DFT results

| crystal | space group | theory | remark | formation energy from the elements [eV per atom] | measured |
|---|---|---|---|---|---|
| Ba3Zn2SnPb3 | Cm | PET-OMAD-S (machine-learned potential) | - | -0.45 | - |
| MgNbOsGa | F-43m | r²SCAN | - | -0.27 | - |
| MoPt4 | I4/m | GAM | doubtful: it includes the strain energy of another functional's geometry | -0.18 | - |
| ordered In0.4Al0.6Sb | Imm2 | rev-vdW-DF2 | doubtful: it includes the strain energy of another functional's geometry | -0.12 | - |
| CuAgNb2O6 | P21 | PBEsol | - | -1.91 | - |
| BiGaTeO6 | P312 | HSE06 | - | -1.34 | - |
| PdGa | P213 | r2SCAN+D3(BJ)-ATM | doubtful: it includes the strain energy of another functional's geometry | -0.67 | formation enthalpy -143.2 kJ/mol, or -0.7421 eV/atom (powder, direct synthesis calorimetry) |
| KBaSb | P63/mmc | PET-OMat-S (machine-learned potential) | - | -0.79 | - |